A15 Mo3Ir: calculated and measured properties

Band gap
- calculated, optB88-vdW: 0.00 eV
- calculated, r2SCAN+SOC: 0.00 eV
- calculated, mBEEF: 0.00 eV
- calculated, SCAN: 0.00 eV
- calculated, DFT-LDA: 0.00 eV
- calculated, PBEsol+DMFT: 0.00 eV
- calculated, HSE06 hybrid DFT: 0.00 eV
- calculated, GGA-PBEsol: 0.00 eV
- calculated, r2SCAN meta-GGA: 0.00 eV
- calculated, AM05: 0.00 eV
- calculated, GAM: 0.00 eV
- calculated, r2SCAN+rVV10: 0.00 eV
- calculated, GGA-PBE: 0.00 eV
- calculated, vdW-DF-C09: 0.00 eV
- experiment: 0 eV (a metal, no gap)

Lattice constant a
- calculated, r2SCAN meta-GGA: 4.974 Å
- calculated, GGA-PBE: 4.991 Å
- calculated, GGA-PBEsol: 4.94 Å
- experiment: 4.959 Å (A15)
- experiment: 4.97 Å (A15)
- experiment: 4.972 Å (Cr3Si type)
- experiment: 4.973 Å (Cr3Si type (A15))

Debye temperature
- calculated, PET-OMAD-S (machine-learned potential): 370.9 K
- calculated, GGA-PBEsol: 405.6 K
- calculated, r2SCAN meta-GGA: 405.5 K
- experiment: 452 K (calorimetric, specific heat)